HSE gives NbMo2CrN2 (space group P4mm) (remark: doubtful) a theoretical band gap of 0.00 eV.
HSE gives Pb2CdS3 (space group I4/mmm) (+1.5% biaxial strain in the (110) plane, other dimensions held) a theoretical band gap of 0.96 eV.
r²SCAN predicts that Ta<sub>2</sub>NbW<sub>5</sub> (space group Fmm2, No. 42) has a density of states within about 0.4 eV of the Fermi level of 0.527 states/eV per atom and an energy relative to the I4/mmm order of 7.092 meV/atom.
r2SCAN+D3(BJ) predicts that PdO<sub>2</sub>F<sub>2</sub> (space group P-1, No. 2) has a formation energy of -0.87 eV/atom.
HSE gives Fe<sub>3</sub>Ir<sub>2</sub>PdNi<sub>6</sub> (space group Pmm2, No. 25) a density of states within about 0.4 eV of the Fermi level of 0.294 states/eV per atom, a spin polarisation near the Fermi level of -9.45 % and a largest spin moment on one atom of 3.596 μB.
r2SCAN+rVV10 gives SnO (space group I4/m) (+2.4% biaxial strain in the (100) plane) a volume of 21.6 Å³/atom. In experiments on unstrained SnO (P4/nmm), the volume is 18.13 Å³/atom (296 K, diffraction).
GGA-PBEsol predicts that TlYbS<sub>2</sub> (space group P6<sub>3</sub>/mmc, No. 194) has a lowest optical phonon at the zone centre (negative if imaginary) of 35.41 cm⁻¹, a mean electronic relative permittivity of 7.757, a long-wavelength refractive index (mean over directions) of 2.785 and a birefringence (extraordinary less ordinary index) of 0.153.
PET-OMat-S (machine-learned potential) predicts that MgPb3Sn2Se6 (space group P3m1) has a shear modulus (Hill average) of 22.66 GPa, a Young's modulus (Hill average) of 58.62 GPa, an elastic constant C11 of 70.78 GPa, an elastic constant C12 of 29.25 GPa, an elastic constant C13 of 38.59 GPa and an elastic constant C33 of 72.59 GPa.
SevenNet-l3i5 (machine-learned potential) gives TiMn<sub>2</sub>P<sub>2</sub> (space group I4/mmm, No. 139) (remark: doubtful: it relaxed to a cell whose proportions differ from the given one's by over 8%) a bulk modulus of 241 GPa.
GGA-PBEsol predicts that CaFeNiSi<sub>2</sub> (space group I-4m2, No. 119) has a formation energy of -0.62 eV/atom.
MACE-MPA-0 (machine-learned potential) predicts that CsLiIrCl<sub>6</sub> (space group P312, No. 149) has a shear modulus (Hill average) of 5.62 GPa, a Young's modulus (Hill average) of 14.88 GPa, an elastic constant C11 of 22.88 GPa, an elastic constant C12 of 11.77 GPa, an elastic constant C13 of 9.36 GPa and an elastic constant C33 of 20.31 GPa.
r²SCAN gives chalcopyrite CdSiAs<sub>2</sub> a formation energy of -0.21 eV/atom. When it is measured, the formation enthalpy is -74.5 kJ/mol.
r²SCAN predicts that Ca<sub>2</sub>Fe<sub>2</sub>N<sub>3</sub> (space group C2/m, No. 12) ([010] axis strained uniaxially by -1.6%) has a longest distance from N to its first shell of neighbours of 1.929 Å and a mean transverse strain of 0.463 %.
SevenNet-l3i5 (machine-learned potential) gives TaVMn (space group Imma, No. 74) a shear modulus (Hill average) of 44.77 GPa, a Young's modulus (Hill average) of 125.4 GPa, a Poisson's ratio (Hill average) of 0.401, a longitudinal speed of sound in a polycrystal of 4.924 km/s, a transverse speed of sound in a polycrystal of 2.006 km/s and an elastic Debye temperature of 278.8 K.
r2SCAN+D4 gives Li<sub>4</sub>CdN<sub>2</sub> (space group C2/m, No. 12) (under biaxial strain of -2.4% in the (0001) plane) (remark: doubtful) an extinction coefficient at 589 nm of 0.278.
r2SCAN+rVV10 predicts that Zr2Ni2Cu (space group C2/c) (remark: doubtful: it includes the strain energy of another functional's geometry) has a formation energy of -0.33 eV/atom.
HSE predicts that Ti2Fe2Ir2SnAl (space group P-4m2) (-2% uniaxial strain along [110]) has a volume of 13.9 Å³/atom.
PET-MAD-S 1.6 (machine-learned potential) gives K<sub>2</sub>SnAs<sub>2</sub> (space group Ibam, No. 72) a formation energy of -0.54 eV/atom.
r²SCAN gives Mg<sub>3</sub>Lu<sub>4</sub>Al (space group P4/mmm, No. 123) (under biaxial strain of +2.4% in the (001) plane) a volume of 25.0 Å³/atom.
GGA-PBEsol predicts that Pd<sub>2</sub>AgCu<sub>3</sub> (space group I4/mmm, No. 139) (I4/mmm ordering, 56% unlike pairs) has a formation energy of -0.07 eV/atom.
GGA-PBEsol gives Sc<sub>5</sub>RuAg<sub>4</sub> (space group P4/mmm, No. 123) a lowest optical phonon at the zone centre (negative if imaginary) of 51.08 cm⁻¹.
GGA-PBEsol predicts that Ca<sub>2</sub>Cr<sub>2</sub>O<sub>5</sub> (space group P4/mmm, No. 123) (remark: not the ground state) has an elastic constant C13 of 64.93 GPa, an elastic constant C33 of 170.7 GPa, an elastic constant C44 of 42.13 GPa, a largest spin moment on one atom of 2.238 μB, a Poisson's ratio (Hill average) of 0.322 and a longitudinal speed of sound in a polycrystal of 7.011 km/s.
PET-OMat-S (machine-learned potential) predicts that RuFeP<sub>2</sub> (space group P2<sub>1</sub>/m, No. 11) (under biaxial strain of +1% in the (001) plane) has a volume of 12.6 Å³/atom.
OFR2 predicts that AsSe<sub>2</sub> (space group R-3m, No. 166) has a theoretical band gap of 0.00 eV.